crystal & symmetry & case & functional & remark & formation energy per atom [eV/atom] & lab value \\
\hline
LaYGeI$_2$ & R3m & - & PBE+D3(BJ) & - & -1.4 & - \\
W$_2$MoGe$_2$Si$_4$ & Fmm2 & - & PET-OMAD-S (machine-learned potential) & - & -0.3 & - \\
alpha-Al2O3 & R-3c & - & MACE-MPA-0 (machine-learned potential) & - & -3.2 & formation enthalpy = -1669.8 kJ/mol, or -3.4613 eV/atom (α, 298 K) \\
MgZn$_2$Te$_3$ & Imm2 & - & r²SCAN & - & -0.7 & - \\
PtCdSb$_3$ & I4mm & - & PBE & doubtful: it includes the strain energy of another functional's geometry & 0.1 & - \\
Zn8SeS3Te4 & I-4m2 & - & PBEsol & - & -0.5 & - \\
Sc2Ge2Se2S3 & P3m1 & - & LDA & doubtful: it includes the strain energy of another functional's geometry & -1.1 & - \\
Si$_4$C$_3$Ge & Cm & - & PBE+D3 & doubtful: it includes the strain energy of another functional's geometry & 0.2 & - \\
Ti$_2$SiGe & Cmmm & - & PET-MAD-S 1.6 (machine-learned potential) & - & -0.5 & - \\
CaZnBiF & P4/nmm & - & PBEsol & - & -1.6 & - \\
BaSbCl & Cc & - & PBEsol & doubtful: it includes the strain energy of another functional's geometry & -1.1 & - \\
HfZrSe3Te & Pm & sheet, 1 layer & PET-MAD-S 1.6 (machine-learned potential) & doubtful: it includes the strain energy of another functional's geometry & -1.4 & - \\
θ-Al2Cu & I4/mcm & - & PBEsol & - & -0.2 & formation enthalpy = -40.2 kJ/mol, or -0.139 eV/atom (θ) \\
LaFeO$_3$ (lanthanum ferrite) & R$\bar{3}$c & - & r²SCAN & doubtful: it includes the strain energy of another functional's geometry & -2.7 & LaFeO3 (Pnma): formation enthalpy = -1374 kJ/mol (298 K) \\
MgSiO3 & Imm2 & - & PBE & - & -2.6 & MgSiO3 (enstatite, Pbca): formation enthalpy = -1548.9 kJ/mol (298 K) \\
Ni$_3$In$_2$Bi$_2$ & C2/m & - & PET-OMat-S (machine-learned potential) & - & 0.0 & - \\
In3Al3P3Sb2As & P31m & - & RPBE+D3 & doubtful: it includes the strain energy of another functional's geometry & -0.2 & - \\
GeBi2Te4 & R-3m & sheet, 1 layer & SevenNet-l3i5 (machine-learned potential) & doubtful: it includes the strain energy of another functional's geometry & -0.2 & - \\
Zn$_8$Se$_2$Te$_5$S & Pm & - & PET-MAD-S 1.6 (machine-learned potential) & - & -0.7 & - \\
InAlNSb & P3m1 & - & PET-OMAD-S (machine-learned potential) & - & 0.0 & - \\
Ge4Se3S & - & sheet & MACE-MPA-0 (machine-learned potential) & doubtful: it relaxed to a cell whose proportions differ from the given one's by over 8% & -0.2 & - \\
Si4Ge3C & P-43m & - & r²SCAN & - & 0.2 & - \\
In$_3$Ga$_3$AlBN$_8$ & Cm & - & r2SCAN+rVV10 & doubtful: it includes the strain energy of another functional's geometry & -0.4 & - \\
TaNb2N3 & P-6m2 & - & r²SCAN & - & -1.3 & - \\